First-principles data

CsRbK4I6 (C2/m)
functional: HSE06
volume: 48.8 Å³/atom

monoclinic Ga2Al3O8 (C2/m, #12), -1.5% [100] uniaxial strain
functional: r²SCAN
lattice constant a: 9.600 Å
lattice constant b: 5.738 Å
lattice constant c: 4.896 Å
density: 4.594 g/cm³
mean distance to the nearest neighbour: 1.856 Å
shortest distance from Al to its first shell of neighbours: 1.871 Å

trigonal CsLiAg4Bi2 (P3m1, #156)
functional: MACE-MPA-0 (machine-learned potential)
elastic constant C11: 35.67 GPa
elastic constant C12: 33.11 GPa
elastic constant C13: 10.39 GPa
elastic constant C33: 41.40 GPa
elastic constant C44: 3.31 GPa

monoclinic FrK2AgAu2Sb2 (C2/m, #12)
functional: PBEsol
extinction coefficient at 193 nm: 1.348

rhombohedral TaSe2 (R3m, #160), at 6 gigapascals
functional: HSE06+D3(BJ)
volume: 18.9 Å³/atom
lab value: TaSe2 (P63/mmc) at ambient pressure: volume 21.75 Å³/atom (diffraction)

orthorhombic Gd3Cd7 (Cmmm, #65)
functional: MACE-MPA-0 (machine-learned potential)
formation energy: -0.26 eV/atom

monoclinic SrYLuF8 (C2, #5)
functional: PBEsol
volume: 12.8 Å³/atom

monoclinic NbAl6 (C2/m, #12)
functional: HSE06
bulk modulus: 100 GPa